| formula | symmetry | case | functional | remark | result | measured |
|---|---|---|---|---|---|---|
| MgZr₃N | Pmn2₁ | - | DFT-r2SCAN | - | atomic volume 18.8 Å^3/atom | - |
| Mg8Al | I4/mmm | - | r2SCAN+rVV10 | - | atomic volume 21.7 Å^3/atom | - |
| GdMoO4Cl | C2/m | - | DFT-r2SCAN | - | density ρ 4.70 g cm⁻³; energy above the lowest-energy combination of other phases -27 meV/atom; cohesive energy E_c 5.90 eV/atom | - |
| α-ZrNBr | - | - | r2SCAN+rVV10 | - | atomic volume 21.5 Å^3/atom | volume = 21.37 Å³/atom (diffraction) |
| AsTeSe₂ | P1 | - | vdW-DF3-opt2 | - | density ρ 5.12 g cm⁻³; energy above the lowest-energy combination of other phases 99 meV/atom | - |
| zinc blende GaAs | F-43m | (110) surface plane | r2SCAN+rVV10 | - | ionization energy (IE) calculated with a semilocal XC functional 5.12 eV; electron affinity χ from a semilocal functional 4.09 eV | ionisation energy = 5.56 eV (single crystal, (110) face, cleaved surface, photoelectric yield), electron affinity = 4.07 eV (single crystal, (110) face, photoelectric threshold minus gap) |
| CdAlSbS | R3m | Cd-site vanadium | the study of a defect in HSE06 (with r2SCAN+rVV10's lattice and size correction) | - | HSE06 donor ionization energy 0.98 eV; HSE06 ionization energy of the deepest defect level, measured from the nearer band edge 0.11 eV | - |
| ordered GdGa₀.₈₇₅Al₀.₁₂₅O₃ | P-1 | - | DFT-r2SCAN | - | incompressibility 198 GPa | - |
| cubic SrZrO₃ | Pm-3m | (100) surface plane | DFT-r2SCAN | - | E_surf 1.18 J/m2 | - |
| V5Au | Cmmm | - | DFT-r2SCAN | - | atomic volume 14.1 Å^3/atom | - |
| Ba₆Sc₂Al₄O₁₅ | P2/c | - | DFT-r2SCAN | - | net magnetic moment μ 0.00 μ_B/atom | - |
| Ba₃SrRu₂O₉ | C2/c | (11-3) surface plane | DFT-r2SCAN | perhaps lowered by a distortion | E_surf 1.03 J/m2 | - |